Calculated properties

## L12 FePt3 (space group Pm-3m), +1.5% uniaxial strain along [110]
mBEEF results
remark: not the ground state
average volume per atom: 14 Å^3/atom
observed: unstrained FePt3 (Pm-3m): volume = 14.42 Å³/atom (diffraction)

## trigonal Ru3ZrSi2 (space group P-3m1, No. 164)
MS2 results
remark: doubtful: it includes the strain energy of another functional's geometry
E_mix (ref. RuSi and RuZr, both Pm-3m): -46.43 meV/atom